Calculated properties

Nd2PtCu (No. 38)
functional: PET-OMat-S (machine-learned potential)
bulk modulus: 72 GPa

Pb3Ga3Ge2SbO14 (No. 150)
functional: DFT-PBEsol
bulk modulus: 104 GPa

Ba2PbS3 (No. 164)
functional: PET-OMat-S (machine-learned potential)
bulk modulus: 44 GPa

Ag8Al (I4/mmm)
functional: SevenNet-l3i5 (machine-learned potential)
bulk modulus: 92 GPa

CuPd3Ni4 (No. 166)
functional: MACE-MPA-0 (machine-learned potential)
bulk modulus: 171 GPa

Mg2NiAu (Fm-3m)
functional: DFT-r2SCAN
bulk modulus: 98 GPa

WCoPt (No. 44)
functional: DFT-PBEsol
bulk modulus: 309 GPa

Ti2PtNiCu2Al2 (No. 115)
functional: DFT-PBEsol
bulk modulus: 172 GPa

InAl2P2As (No. 119)
functional: DFT-PBEsol
bulk modulus: 75 GPa

Ca4BaTe5 (No. 139)
functional: PET-OMAD-S (machine-learned potential)
bulk modulus: 37 GPa

Ba2Ga3Si (No. 187)
functional: DFT-PBEsol
bulk modulus: 46 GPa

VTaNb (No. 156)
functional: PET-OMat-S (machine-learned potential)
bulk modulus: 172 GPa

Ru4NiPd3P4 (No. 215)
functional: SevenNet-0 (machine-learned potential)
bulk modulus: 228 GPa

Ta2Ir (No. 140)
functional: PET-OMat-S (machine-learned potential)
bulk modulus: 234 GPa

GeO2 (No. 70)
functional: PET-OMAD-S (machine-learned potential)
bulk modulus: 176 GPa
measured: GeO2 (P42/mnm): bulk modulus 247 GPa (powder, diamond-anvil X-ray diffraction)

CaPtP (No. 109)
functional: DFT-PBEsol
bulk modulus: 110 GPa

LiCuGa2Se2S2 (C2)
functional: DFT-PBEsol
bulk modulus: 59 GPa

Nb5Mo3C4 (Cm)
functional: PET-MAD-S 1.6 (machine-learned potential)
bulk modulus: 226 GPa

In4PSb3 (No. 160)
functional: PET-OMAD-S (machine-learned potential)
bulk modulus: 45 GPa

Rb2LiTcO4 (No. 82)
functional: MACE-MPA-0 (machine-learned potential)
bulk modulus: 33 GPa

CsNaLiSb (No. 160)
functional: DFT-PBEsol
bulk modulus: 13 GPa

K3Lu3SeS5 (No. 157)
functional: CAM-B3LYP
bulk modulus: 46 GPa

Cd5S3Te2 (No. 160)
functional: Stillinger-Weber (force field)
bulk modulus: 51 GPa

CaZrSn2O7 (No. 5)
functional: rigid-ion Morse (force field)
bulk modulus: 112 GPa